DFT results

ωB97X gives AgBS2 in C2/c, no. 15 (-3% biaxial strain in the (001) plane, other dimensions held) a calculated E_gap of 7.23 eV.
PBEsol predicts that V2HfN in P4/nmm, no. 129 has a bulk elastic modulus of 228 GPa.
r²SCAN-L predicts that Fe6BSi2 in P-62m, no. 189 (remark: doubtful: it includes the strain energy of another functional's geometry) has a formation energy from the elements of -0.28 eV/atom.
PBEsol gives NbCoMo4 in Cmm2 (+1.6% biaxial strain in the (001) plane) a density of electronic states g(E) within roughly 0.2 eV on either side of the Fermi level of 0.758 states/eV per atom, a strain energy of 9.037 meV per atom and a mean biaxial stress (tension positive) of 5.899 GPa.
HSE06 gives SnCu2 in Fm-3m, no. 225 a calculated E_gap of 0.00 eV.
BLYP gives CaKRbH4 in I4mm, no. 107 a volume per atom of 21.4 A^3/atom.
HSE06 predicts that PdPt3 in I4/mmm, no. 139 (+3% biaxial strain in the (001) plane) has a volume per atom of 15.1 A^3/atom.
PBEsol predicts that Al3P2As in P3m1, no. 156 (-0.75% uniaxial strain along [1-100]) has a lowest optical phonon frequency at Γ (imaginary shown as negative) of 73.48 1/cm, an average κ_L at 300 K of 44.55 W m-1 K-1, a phonon thermal conductivity κ_ph in the plane normal to c at 300 K of 50.28 W m-1 K-1, a lattice thermal conductivity parallel to c (300 K) of 33.08 W m-1 K-1 and a κ_l,avg (300 K, no isotope scattering) of 44.55 W m-1 K-1.
PBEsol predicts that ordered MgSe0.5Te0.5 in P4/mmm, no. 123 (remark: doubtful) has a reciprocal of the direction-averaged inverse hole effective mass of 0.315 m_0.
HSE06 predicts that Cs2MoOF5 in I4mm has a formation energy from the elements of -2.78 eV/atom.
rigid-ion Morse (force field) gives wurtzite ZnO in P63mc (-0.5% uniaxial strain along [1-100]) a volume per atom of 11.6 A^3/atom. Experiment gives unstrained ZnO (P63mc) a volume of 11.90 Å³/atom (293 K, diffraction).
SCAN gives VRh3 in Pm-3m (-2.4% uniaxial strain along [001]) a calculated E_gap of 0.00 eV.